Computed values

With r2SCAN+rVV10, we obtain for ZrMoSe3Te [P3m1] a ρ_calc of 6.359 g/cc, an average nearest-neighbor distance ⟨d_NN⟩ of 2.648 Å, a lattice constant a of 3.625 Å, a unit cell dimension c of 12.66 Å and an average distance from the Mo site to its 6 nearest neighbors of 2.667 Å.
Calculations on W4TiN5 [P-6m2] with PBEsol yield a bulk modulus K of 379 GPa.
With vdW-DF2, we obtain for SiN [Pnnm] a cell volume per atom of 13 Å³ per atom.
With TM, we obtain for Cd3Hg2SeTe4 [#160] (remark: doubtful: the gap is so narrow that the bands may be crossed or inverted) a calculated band gap E_g of 0.1 eV.
Calculations on KLi2F3 [#71] (-0.8% biaxial strain in the (010) plane) with HSE06 yield a minimum optical phonon frequency ω_min at the Γ point (imaginary modes negative) of 113.8 cm^-1.
Calculations on CaO (-2% biaxial strain in the (110) plane) with PBEsol yield a minimum optical phonon frequency ω_min at the Γ point (imaginary modes negative) of 277.3 cm^-1.
With PBEsol+D3, we obtain for CuAgSi2N2O2 [#6] a harmonic average of the effective mass of holes over crystal directions of 0.658 mₑ.
Calculations on VMoSi4 [#12] with PBEsol yield a longitudinal acoustic velocity (polycrystalline average) of 8.651 km/s, a polycrystalline transverse sound velocity of 5.378 km/s and a Debye temperature (elastic) of 752.5 K.
Calculations on SrPd2SiSb [#107] with HSE06 yield an electronic density of states near the Fermi level (within about 0.2 eV) of 0.362 states/eV per atom, a G_VRH of 35.44 GPa, an isotropic Young's modulus in the Voigt–Reuss–Hill (VRH) scheme of 93.61 GPa, a C11 of 149.1 GPa, a C12 of 39.58 GPa and a C13 of 68.11 GPa.
Calculations on rhombohedral KIO3 with DD-RSH-CAM yield a calculated band gap E_g of 5.3 eV. When KIO3 (P1) is measured, the optical gap is 4.02 eV (single crystal, 298 K, optical absorption edge).
Calculations on HfNb4 [C2/m] with r2SCAN yield an average distance from the Hf site to its 14 nearest neighbors of 3.099 Å.
Calculations on BeZnS2 [Pmn21] with PET-OMat-S+D3(BJ) (machine-learned potential) yield a G_VRH of 47.36 GPa, an isotropic Young's modulus in the Voigt–Reuss–Hill (VRH) scheme of 120.0 GPa, a total-energy difference E − E_P-4m2 of -7.59 meV/atom, a polycrystalline Poisson's ratio ν (Hill average) of 0.267, a longitudinal acoustic velocity (polycrystalline average) of 6.533 km/s and a polycrystalline transverse sound velocity of 3.686 km/s.
Calculations on GaAl3AsBi3 [#156] (on the lattice of GaAl3AsSb3) with PBEsol yield a minimum optical phonon frequency ω_min at the Γ point (imaginary modes negative) of 17.70 cm^-1.
Calculations on AlPS4 [#82] with M11 yield a calculated band gap E_g of 8.3 eV.
Calculations on 3R-WS2 [#160] (+1.5% biaxial strain in the (0001) plane) with rev-vdW-DF2 yield a cell volume per atom of 18 Å³ per atom. As measured, unstrained WS2 (R3m) has a volume of 17.74 Å³/atom (diffraction).
With B3LYP+SOC, we obtain for HgZn3Se4 [#215] a minimum optical phonon frequency ω_min at the Γ point (imaginary modes negative) of 43.16 cm^-1.
Calculations on AuGa [#11] with HSE06 yield an electronic density of states near the Fermi level (within about 0.2 eV) of 0.245 states/eV per atom and an average v_F of 9.825 10⁵ m/s.
Calculations on Fe4Pt5 [I4/mmm] with HSE06 yield an electronic density of states near the Fermi level (within about 0.2 eV) of 0.222 states/eV per atom, a spin polarization near the Fermi level of -22.41 % and a largest atomic spin magnetic moment of 3.597 Bohr magnetons.
With PBEsol, we obtain for GePtO4 [#10] a harmonic average of the effective mass of holes over crystal directions of 1.586 mₑ, a G_VRH of 113.0 GPa, an isotropic Young's modulus in the Voigt–Reuss–Hill (VRH) scheme of 291.1 GPa, a polycrystalline Poisson's ratio ν (Hill average) of 0.288 and a longitudinal acoustic velocity (polycrystalline average) of 6.468 km/s.
Calculations on SrCa2Al [#123] with PBEsol yield a Debye temperature (elastic) of 257.5 K.
Calculations on Cu2Ag [#227] with SCAN (remark: doubtful: it includes the strain energy of another functional's geometry) yield a ΔE_f of 0.1 eV per atom.
Calculations on MgPtNiAl [#216] with HISS yield a cell volume per atom of 14 Å³ per atom.
With PET-OMat-S (machine-learned potential), we obtain for Sc3NiGa2Al3 [#189] a minimum optical phonon frequency ω_min at the Γ point (imaginary modes negative) of 146.9 cm^-1.
Calculations on SrNiAuCd [#160] (+4.5% biaxial strain in the (11-20) plane, other dimensions held) with TASK yield an electronic density of states near the Fermi level (within about 0.2 eV) of 0.397 states/eV per atom and an average v_F of 6.001 10⁵ m/s.